DFT-r2SCAN gives a (100) slab of LiCaBi [Pnma] (film thickness 3.8 Å) an E_vac − E_VBM of 3.0 eV.
SCAN+rVV10 gives CuSnSbSe₃ [P2₁/m] an average electron effective mass of 0.22 m_e.
PET-OMAD-S (machine-learned potential) gives a Pb atom occupying an In lattice site in Sr₅InGe₂ [Fmmm] (1 out of 4) a substitution energy of -0.8 eV.
vdW-DF-C09 predicts that a neutral Mg-on-Sc antisite defect (14-fold site) in MgSc₃Au₂ [P4/mmm] (54-atom simulation cell) has a N(E) within ~0.4 eV of EF of 0.882 states/eV per atom.
DFT-PBEsol predicts that a neutral Te-on-Hg antisite defect in HgZn₂Te₃ [Cm] (30-atom host supercell, chemical potentials taken from the elemental phases) has a formation enthalpy of 1.8 eV.
DFT-PBEsol predicts that a (001) slab of V₇W₂Mo₂ [C2/m] (film thickness 17.1 Å) has a work function of 4.2 eV.
DFT-PBEsol predicts that alpha-nickel(II) molybdate [C2/m] has a maximum local spin moment of 1.516 μ_B. In the lab, it shows an ordered moment of 1.45 μB (for Ni, 1.5 K, neutron powder diffraction).
DFT (LDA) predicts that an I atom occupying a Te lattice site in Ga₄SnSb₂Te [I-42m] (1 out of 4) has a computed electronic gap between occupied and empty levels of 0.000 eV.
DFT-r2SCAN gives a Ga atom occupying a Hg lattice site in Ag₂HgGeSe₂Te₂ [C2] (1 out of 4) a substitution energy of -0.2 eV.
DFT-r2SCAN gives Ca substituting for K in KAuH3 [I4/mmm] (1 in 8) (remark: doubtful) a total magnetic moment per cell of 0.400 μ_B and a maximum local spin moment of 0.018 μ_B.
HISS gives a neutral vacancy on the Te sublattice (next to 1 Hg and 3 Zn) in HgZn₃SeTe₃ [Amm2] (32-atom simulation cell) a computed widest band gap in the vicinity of the Fermi level of 1.457 eV and a computed electronic gap between occupied and empty levels of 1.457 eV.
DFT-r2SCAN gives a (11-20) slab of MgHgZn₂S₄ [R3m] (film thickness 7.8 Å) an E_surf of 0.4 J/m2.
DFT-PBEsol gives CsNaSb [I4/mmm] a N(E) within ~0.2 eV of EF of 0.151 states/eV per atom, a modulus of rigidity (Hill average) of 6.95 GPa, a Young's modulus E in the Hill approximation of 17.96 GPa, an elastic constant C11 of 34.57 GPa, an elastic constant C12 of 1.07 GPa and an elastic constant C13 of 6.14 GPa.
DFT-r2SCAN gives Bi substituting for Hf in Ca2HfO4 [Pbam] (1 in 4) (remark: doubtful) a substitution energy of 8.5 eV.
TM gives BaDy2NiO5 [Immm] a N(E) within ~0.2 eV of EF of 0.429 states/eV per atom, a degree of spin polarisation around EF of -69.96 % and a maximum local spin moment of 4.774 μ_B.
DFT-r2SCAN gives a Sc atom occupying a La lattice site in perovskite lanthanum titanium trioxide [Pnma] (1 out of 8) a lattice parameter a of 5.556 Å, a lattice parameter b of 7.891 Å, a c lattice constant of 5.524 Å, a doped-site bond distance d_avg, averaged over the 8 nearest neighbours of 2.509 Å and a change in cell volume per atom of -1.422 %.
DFT-PBEsol predicts that W substituting for Mo in MoPt2Cu [P4/mmm] (1 in 8) has a N(E) within ~0.4 eV of EF of 0.574 states/eV per atom.
DFT-r2SCAN predicts that a neutral vacancy on the Zr sublattice in ZrPd₃ [Pm-3m] (supercell size: 32 atoms, chemical potential limit: Pd-rich) has a formation enthalpy of -0.5 eV.
optB88-vdW gives NbS (niobium(II) sulfide) [P3m1] a N(E) within ~0.4 eV of EF of 0.600 states/eV per atom.
DFT-r2SCAN predicts that a Cu atom occupying a Fe lattice site (13-fold site) in Fe₄Co₂SnSi [P-4m2] (1 out of 16) has a lattice parameter a of 4.055 Å, a c lattice constant of 5.904 Å, a doped-site bond distance d_avg, averaged over the 13 nearest neighbours of 2.647 Å and a change in cell volume per atom of 0.369 %.
DFT-r2SCAN predicts that Ga2SnBi2 [I4/mmm] has an average volume per atom of 26 Å³/atom.
DFT-HSE06 predicts that a C atom occupying a Ga lattice site in Ga₂S₂Te [I4₁md] (1 out of 16) has a computed widest band gap in the vicinity of the Fermi level of 1.152 eV, a computed electronic gap between occupied and empty levels of 1.152 eV, a total magnetic moment per cell of 1 μ_B and a maximum local spin moment of 0.272 μ_B.
DFT-PBEsol predicts that a (010) film of Sc₃Sb₂Te (around 12 Å thick, {110} surface in the parent cubic setting, substitutional Nb on the outermost Sb sites) has a computed VBM–CBM gap of 0.0 eV.
HISS gives a (100) slab of AuSnAs [C2] (film thickness 10.0 Å) a work function of 5.1 eV.